First-principles data

Formula; Symmetry; System; Theory; Result; expt.
ordered Sc0.5In0.5N; P3m1; +1.2% isotropic strain within the (0001) plane; DFT (PBEsol); "elastic stiffness constant C33 125.9 GPa; elastic stiffness constant C44 54.75 GPa; E_strained − E_unstrained 2.439 meV atom⁻¹; ⟨σ∥⟩ (tension positive) 2.231 GPa; Poisson's ratio (Hill) 0.342; speed of sound (longitudinal, polycrystalline) 5.983 km s⁻¹"; -
alpha-germanium telluride; R3m; -; DFT (PBEsol); "elastic stiffness constant C33 57.21 GPa; elastic stiffness constant C44 40.97 GPa; Poisson's ratio (Hill) 0.200; speed of sound (longitudinal, polycrystalline) 3.733 km s⁻¹; polycrystalline shear wave velocity 2.286 km s⁻¹; θD^el 253.2 K"; Poisson's ratio 0.27 (resonant ultrasound spectroscopy at room temperature), longitudinal speed of sound 3.3 km/s (polycrystal, resonant ultrasound spectroscopy), transverse speed of sound 1.8 km/s (polycrystal, resonant ultrasound spectroscopy), Debye temperature 205 K (trigonal, distorted NaCl, calorimetric, three-dimensional Debye fit, 50 K to room temperature)
YCuAs2; P4/nmm; -; DFT (PBEsol); "elastic stiffness constant C33 141.2 GPa; elastic stiffness constant C44 55.54 GPa; Poisson's ratio (Hill) 0.257; speed of sound (longitudinal, polycrystalline) 5.055 km s⁻¹; polycrystalline shear wave velocity 2.891 km s⁻¹; θD^el 364.1 K"; Debye temperature 265 K (polycrystal, calorimetric, heat-pulse calorimetry)
Na3As-type sodium antimonide; -; -; DFT (PBEsol); "elastic stiffness constant C33 48.66 GPa; elastic stiffness constant C44 8.63 GPa; Poisson's ratio (Hill) 0.242; speed of sound (longitudinal, polycrystalline) 3.710 km s⁻¹; polycrystalline shear wave velocity 2.165 km s⁻¹; θD^el 233.1 K"; -
InCuS2; P3m1; -; DFT (PBEsol); "elastic stiffness constant C33 139.9 GPa; elastic stiffness constant C44 12.91 GPa; Poisson's ratio (Hill) 0.405; speed of sound (longitudinal, polycrystalline) 4.506 km s⁻¹; polycrystalline shear wave velocity 1.801 km s⁻¹; θD^el 228.0 K"; InCuS2 (I-42d): Debye temperature 273 K (calorimetric, low-temperature heat capacity)
ordered Ge0.25Si0.75; P3m1; -; DFT (PBEsol); "elastic stiffness constant C33 200.7 GPa; elastic stiffness constant C44 46.10 GPa; Poisson's ratio (Hill) 0.226; empirical Vickers hardness estimate 8.849 GPa; speed of sound (longitudinal, polycrystalline) 7.239 km s⁻¹; polycrystalline shear wave velocity 4.305 km s⁻¹"; -
rhombohedral aluminum carbide; -; under uniaxial strain of +2.4% in the [0001] direction; DFT (PBEsol); "elastic stiffness constant C33 320.1 GPa; elastic stiffness constant C44 99.85 GPa; E_strained − E_unstrained 6.841 meV atom⁻¹; σ_uniaxial (tensile > 0) 7.948 GPa; Poisson's ratio (Hill) 0.210; speed of sound (longitudinal, polycrystalline) 10.14 km s⁻¹"; -
Cd3SnS4; P4/mmm; -; DFT (PBEsol); "elastic stiffness constant C33 145.6 GPa; elastic stiffness constant C44 28.31 GPa; Poisson's ratio (Hill) 0.305; speed of sound (longitudinal, polycrystalline) 4.558 km s⁻¹; polycrystalline shear wave velocity 2.416 km s⁻¹; θD^el 293.0 K"; -